C6H6AlIO2 [P-1], at 0.5 GPa; HSE06+D3; calculated smallest direct gap 4.132 eV
MgGeO3 [Pnma], on the lattice of MgSiO3; DFT-PBEsol; calculated smallest direct gap 4.498 eV; vs measured: unstrained MgGeO3 (Pbca): optical gap = 5.68 eV (polycrystal, 295 K, diffuse reflectance)
InB2N3 [P63/m]; evGW0@r2SCAN; calculated smallest direct gap 3.398 eV
C22F14 [C2/m]; HSE06+D3; calculated smallest direct gap 3.133 eV; vs measured: C22F14 (P21/c): optical gap = 1.78 eV (film, spectroscopic ellipsometry)
BaSF6 [C2]; hybrid DFT (HSE06); calculated smallest direct gap 6.109 eV; 50th-percentile optical transition energy 12.58 eV
SrTi3O7 [P21/m], +1% uniaxial strain along [100]; r2SCANh; calculated smallest direct gap 4.071 eV
C12H24N2S2 [P-1], at 3 GPa; HSE06+D3(BJ) (remark: doubtful: the cell isn't fully relaxed); calculated smallest direct gap 2.973 eV; direction-averaged hole mass mh (harmonic mean) 4.224 m_e
ZnY2SiN4 [I-42m]; MS0; calculated smallest direct gap 2.013 eV